Calculated properties

## hexagonal Sc$_5$ZnSb$_3$ (P6$_3$/mcm)
PBEsol results
theoretical band gap: 0.00 eV

## cubic Sr$_2$SiS$_4$ (Fd-3m)
r2SCAN results
theoretical band gap: 0.77 eV
measured: Sr2SiS4 (monoclinic P21/m): band gap 4.35 eV (powder, diffuse reflectance)

## orthorhombic rubidium hexafluoroantimonate (Cmcm)
PBE results
theoretical band gap: 5.37 eV

## triclinic V$_2$MoO$_8$ (P1), spin-restricted
r2SCAN+rVV10 results
theoretical band gap: 2.35 eV

## clinohedrite (CaZnSiO$_4$·H$_2$O)
r2SCAN+rVV10 results
theoretical band gap: 4.33 eV

## triclinic lithium hydrogen sulfate (P1)
HSE06 results
theoretical band gap: 7.80 eV

## Mn2BeAs2 (P42/nmc)
r2SCAN+rVV10 results
theoretical band gap: 0.18 eV

## monoclinic LaAuO$_2$(SeO$_4$) (C2/m)
HSE06 results
theoretical band gap: 3.53 eV

## hexagonal NaBaAs (P-62m)
HSE06 results
theoretical band gap: 1.39 eV

## L12 Fe$_3$Ga
r2SCAN results
theoretical band gap: 0.00 eV

## Ba5Ti3O11 (Imm2)
HSE06 results
theoretical band gap: 3.64 eV

## cubic Ca$_3$CdS$_4$ (Pm-3m)
r2SCAN+rVV10 results
theoretical band gap: 0.77 eV

## orthorhombic CsCuZrS$_3$ (Cmcm)
r2SCAN+rVV10 results
theoretical band gap: 0.85 eV
measured: band gap 1.42 eV (diffuse reflectance)

## triclinic potassium pyrocarbonate (P1)
HSE06 results
theoretical band gap: 6.91 eV

## monoclinic CaFeMo$_2$O$_8$ (P2/c)
r2SCAN+U results
theoretical band gap: 1.20 eV

## Na2Ta3Cl9 (C2/m)
HSE06 results
theoretical band gap: 1.79 eV

## tetragonal LiAg$_2$VS$_4$ (P-42m)
r2SCAN results
theoretical band gap: 0.72 eV

## tetragonal RbCaIn$_2$P$_3$ (P4$_2$/mmc)
HSE06 results
theoretical band gap: 1.09 eV

## tetragonal CuInSnSe$_4$ (I-4)
HSE06 results
theoretical band gap: 1.27 eV
measured: CuInSnSe4 (tetragonal): band gap 0.71 eV

## orthorhombic PtTiO$_4$ (Imma)
HSE06 results
theoretical band gap: 2.97 eV

## tetragonal RbTaN$_2$ (I-42d)
HSE06 results
theoretical band gap: 3.46 eV
measured: RbTaN2 (Pbca): band gap 2.5 eV (powder, diffuse reflectance)

## trigonal CaGa$_3$N$_3$ (P3m1)
HSE06 results
theoretical band gap: 2.55 eV

## rhombohedral Ba$_4$CdS$_5$ (R-3m)
HSE06 results
theoretical band gap: 3.04 eV

## triclinic potassium orthovanadate (P-1), start: r²SCAN
GW (G0W0 from r2SCAN) results
theoretical band gap: 6.78 eV

## orthorhombic LaAuOSe (Cmme)
HSE06 results
theoretical band gap: 1.59 eV

## monoclinic Zn$_3$Ga$_2$Te$_6$ (C2)
r2SCAN results
theoretical band gap: 1.11 eV
measured: Zn3Ga2Te6 (alloy, F-43m): band gap 1.53 eV (300 K, handbook value)

## tetragonal BeC$_2$O$_4$ (I4/mcm)
r2SCAN+rVV10 results
theoretical band gap: 4.24 eV

## monoclinic BaSrHg$_2$O$_4$ (P2/m)
HSEsol results
theoretical band gap: 3.65 eV

## MgAl2S4 (I-4)
HSEsol results
theoretical band gap: 4.29 eV
measured: MgAl2S4 (Pnma): band gap 4.33 eV (single crystal, 13 K, optical absorption)

## LiNbO3-type lithium tantalate
PBE results
theoretical band gap: 3.80 eV
measured: band gap 4.8 eV

## tetragonal TlCuO (I4/mmm), spin-restricted
HSE06 results
theoretical band gap: 1.31 eV

## rhombohedral Gd$_2$FeIr$_3$ (R-3m)
PBE results
theoretical band gap: 0.00 eV